Simulation summary

Task: estimate the hybrid DFT (HSE06) result for Cd3Se2Te (P3m1).
Answer: volume 31 Å³/atom

Task: estimate the DFT (r2SCAN) result for ordered ZnSn$_{0.75}$Si$_{0.25}$P$_2$ (C2) (+1.2% isotropic strain within the (001) plane).
Answer: volume 22 Å³/atom

Q: What does hybrid DFT (HSE06) give for ordered Mo$_{0.5}$W$_{0.5}$Al$_5$ (P312)?
A: The volume is 15 Å³/atom.

Q: What does DFT (PBEsol) give for Ga$_2$CuIr$_2$CrZr$_2$ (P$\bar{4}$m2)?
A: The volume is 15 Å³/atom.

Q: What does DFT (PBEsol) give for Ti$_2$GaCuO$_6$ (R3) (-3.6% isotropic strain within the (10$\bar{1}$0) plane)?
A: The volume is 10 Å³/atom.

Q: What does GAM give for SnSc$_4$Te$_3$ (Pm$\bar{3}$m)?
A: The volume is 26 Å³/atom.

Task: estimate the DFT (PBEsol) result for TiGeO4 (Cmmm).
Answer: volume 10 Å³/atom

Task: estimate the BEEF-vdW result for Zn$_7$Pd (Fm$\bar{3}$m).
Answer: volume 15 Å³/atom

Task: estimate the DFT (r2SCAN) result for PdPtHf$_4$ (P4/mmm) (-0.75% isotropic strain within the (001) plane).
Answer: volume 19 Å³/atom

Task: estimate the DFT (r2SCAN) result for RuTiO$_3$ (R$\bar{3}$m).
Answer: volume 11 Å³/atom

Task: estimate the DFT (PBEsol) result for NiMnSb$_2$ (P$\bar{3}$m1) (remark: not the ground state).
Answer: volume 18 Å³/atom

Task: estimate the DFT (PBEsol) result for hcp Fe (P63/mmc) (spins 120° spiral).
Answer: volume 10 Å³/atom
When Fe (Im-3m) is measured, the volume is 11.70 Å³/atom (8 K, diffraction).

Q: What does rigid-ion Morse (force field) give for fluorite-type SiO$_2$ (Fm$\bar{3}$m)?
A: The volume is 8 Å³/atom.
Experiment gives SiO2 (P3221) a volume of 12.55 Å³/atom (diffraction).

Task: estimate the optB88-vdW result for ZnCd$_2$Sb$_2$ (P3m1).
Answer: volume 26 Å³/atom

Q: What does MACE-MPA-0 (machine-learned potential) give for ordered NiZr$_{0.5}$Ti$_{0.5}$ (C2/m) (under an applied pressure of 5 GPa)?
A: The volume is 15 Å³/atom.

Q: What does hybrid DFT (HSE06) give for SnIn$_2$ZnO$_6$ (R3)?
A: The volume is 12 Å³/atom.

Q: What does DFT (r2SCAN) give for Rh$_2$FeSe$_4$ (P$\bar{1}$)?
A: The volume is 19 Å³/atom.

Task: estimate the MS0 result for MgPtAu6 (I4/mmm).
Answer: volume 16 Å³/atom

Task: estimate the r2SCAN+rVV10 result for C$_{10}$H$_7$As$_3$ (P$\bar{1}$).
Answer: volume 13 Å³/atom

Task: estimate the DFT (PBEsol) result for PdTiGe (P$\bar{6}$m2).
Answer: volume 15 Å³/atom
As measured, PdTiGe (P-62m) has a volume of 15.52 Å³/atom (293 K, diffraction).

Q: What does optPBE-vdW give for Hf$_2$S$_3$ (C2/m)?
A: The volume is 20 Å³/atom.

Task: estimate the TM result for HgInAs (C2/m).
Answer: volume 23 Å³/atom

Task: estimate the DFT (PBEsol) result for Na3Mg4Y (P4/mmm).
Answer: volume 28 Å³/atom

Task: estimate the DFT (r2SCAN) result for cubic CsPbCl3 (Pm-3m) (+1% biaxial strain in the (001) plane).
Answer: volume 37 Å³/atom
Experimentally, unstrained CsPbCl3 (Pm-3m) has a volume of 35.22 Å³/atom (diffraction).

Task: estimate the optB88-vdW result for AgH (P6$_3$mc).
Answer: volume 12 Å³/atom

Task: estimate the rigid-ion Morse (force field) result for ordered Ba$_{2.5}$Sr$_{0.5}$Ti$_2$O$_7$ (Amm2) (-0.5% uniaxial strain parallel to [001]).
Answer: volume 14 Å³/atom

Task: estimate the PET-OMat-S+D3(BJ) (machine-learned potential) result for ZnN2O6 (Pa-3) (-2.4% uniaxial strain along [110]).
Answer: volume 12 Å³/atom

Q: What does DFT (r2SCAN) give for Nb$_3$Ta$_3$HfC$_7$ (R3m) (under an applied pressure of 5 GPa)?
A: The volume is 11 Å³/atom.

Task: estimate the DFT (r2SCAN) result for Mg2PbCl6 (P-31m) (-1.5% biaxial strain in the (0001) plane).
Answer: volume 25 Å³/atom

Q: What does WC give for tetragonal MoGe$_2$ (-2.4% isotropic strain within the (100) plane)?
A: The volume is 14 Å³/atom.
When unstrained MoGe2 (Pnma) is measured, the volume is 15.65 Å³/atom (diffraction).

Q: What does PET-MAD-S 1.6 (machine-learned potential) give for FeSrN$_2$ (Cmce)?
A: The volume is 14 Å³/atom.

Q: What does r2SCAN+rVV10 give for CuLi$_7$ (Fmmm)?
A: The volume is 17 Å³/atom.